Calculated properties

PbSnSTe (Pmm2, No. 25) by PBEsol => E_form -0.35 eV atom⁻¹
InSbTe3, sheet, on the lattice of BiSbTe3 by rev-vdW-DF2 => calculated E_gap 0.00 eV
HgZnSTe (R3m, No. 160) by MACE-MPA-0 (machine-learned potential) => cell volume per atom 28.3 Å³/atom
TiSiO4 (P-6m2, No. 187) by r2SCAN (remark: doubtful: it includes the strain energy of another functional's geometry) => E_form -3.12 eV atom⁻¹
CaCdF4 (P4/mmm, No. 123), +1.6% biaxial strain in the (100) plane, other dimensions held by PBE => direction-averaged hole mass mh (harmonic mean) 2.070 m0, strain energy 3.303 meV per atom, avg. in-plane stress (+ = tension) 2.824 GPa
NiPtAg2Ru4 (P4/mmm, No. 123) by PBEsol => density of states within about 0.4 eV of the Fermi energy 1.531 states/eV per atom
Fe2CoNi (P4/mmm), +1% biaxial strain in the (001) plane by LDA => cell volume per atom 10.1 Å³/atom
InGaPAs (R3m, No. 160), +0.75% uniaxial strain along [0001] by GFN1-xTB (tight binding) => cell volume per atom 24.5 Å³/atom
CuZn5O6 (Cm) by BLYP (remark: doubtful) => density of states within about 0.4 eV of the Fermi energy 0.333 states/eV per atom
Ga3Sc2AlPN5 (P3), +4.5% biaxial strain in the (11-20) plane by PBEsol => cell parameter along the c axis 5.568 Å, calculated density 4.231 g/cm3, average nearest-neighbor distance 2.012 Å, shortest P–neighbor distance in the first coordination shell 2.349 Å, maximum first-shell bond length around phosphorus 2.804 Å, lattice strain perpendicular to the (11-20) planes -3.475 %
Ba2TiSnO6 (Amm2, No. 38), +2% uniaxial strain along [001] by PBE (remark: doubtful) => direction-averaged hole mass mh (harmonic mean) 1.220 m0
NaSn2 (I4/mmm) by r2SCAN => density of states within about 0.2 eV of the Fermi energy 0.428 states/eV per atom
SiSn (P63mc, No. 186) by GFN1-xTB (tight binding) => bulk modulus 64 GPa
In5P2As2Sb (Imm2, No. 44) by PBEsol => lowest zone-centre optic mode frequency (negative when imaginary) 34.57 cm^-1
antiperovskite Cu3AgN by LDA (remark: doubtful) => density of states within about 0.4 eV of the Fermi energy 0.315 states/eV per atom
LiBO2 (P21/c), -0.75% uniaxial strain along [001] by PBEsol => strain energy 0.181 meV per atom, axial stress under uniaxial loading (tensile positive) -0.301 GPa
In2AlNSb2 (C2/m, No. 12) by PBE => density of states within about 0.4 eV of the Fermi energy 0.362 states/eV per atom
HfSiO4 (P63mc, No. 186) by r²SCANh => calculated E_gap 6.15 eV; vs experiment: HfSiO4 (amorphous): band gap = 6.0 eV
MnFe2Ni2 (I4mm), +1% uniaxial strain along [001] by SevenNet-l3i5 (machine-learned potential) => strain energy 0.491 meV per atom, axial stress under uniaxial loading (tensile positive) 1.588 GPa
GaN (P63/mmc, No. 194) by LDA => total energy per atom referenced to the wurtzite (B4) structure 584.4 meV per atom
Fe2MnPt3Ni2 (Pmmm) by MACE-MPA-0 (machine-learned potential) => E_form -0.19 eV atom⁻¹
HgSnN2 (P-6m2, No. 187) by PBE+D3(BJ) => Fermi velocity averaged over the Fermi surface 3.251 10⁵ m/s
rock-salt CaS, +2% uniaxial strain along [001] by revPBE => cell volume per atom 24.2 Å³/atom; vs experiment: unstrained CaS (Fm-3m): volume = 23.03 Å³/atom (diffraction)
B2 MgAu (Pm-3m), at 15 GPa by PW91 => cell volume per atom 15.8 Å³/atom; vs experiment: MgAu (Pm-3m) at ambient pressure: volume = 17.48 Å³/atom (diffraction)
VO2 (I4/m, No. 87), at 10 GPa by PBEsol => magnetic moment per atom 0.33 Bohr magnetons per atom
Zr2InC MAX phase (P63/mmc) by WC => density of states within about 0.2 eV of the Fermi energy 0.290 states/eV per atom
K2SbNbO6 (Pm, No. 6), +3% shear strain between [100] and [010] by PBE0@PBE => calculated minimum vertical band gap 4.014 eV
t-ZrO2, +3% shear strain between [001] and [100] by PET-OMat-S (machine-learned potential) (remark: without LO-TO splitting) => highest optical phonon frequency at Γ 623 cm^-1; vs experiment: unstrained ZrO2 (tetragonal, P42/nmc): highest zone-centre phonon = 648 cm⁻¹ (powder, Raman spectroscopy)
SnMoO4 (Cmmm), +1.5% biaxial strain in the (001) plane, other dimensions held by PBE => density of states within about 0.2 eV of the Fermi energy 0.312 states/eV per atom, spin polarization P close to the Fermi level 85.42 %, largest local magnetic moment (spin contribution) 1.680 μ_B, avg. in-plane stress (+ = tension) 5.292 GPa
Se (P3121, No. 152), -2% biaxial strain in the (0001) plane by LDA => calculated E_gap 0.00 eV; vs experiment: unstrained Se (P3121): band gap = 1.8 eV (298 K)
Ba2ZrTiO6 (P4/mmm, No. 123), started as Pmm2 by PBE => E_form -3.18 eV atom⁻¹
InGaAl2N4 (Pm, No. 6), +1% biaxial strain in the (001) plane by PBE => direction-averaged hole mass mh (harmonic mean) 0.539 m0, strain energy 2.365 meV per atom, avg. in-plane stress (+ = tension) 3.197 GPa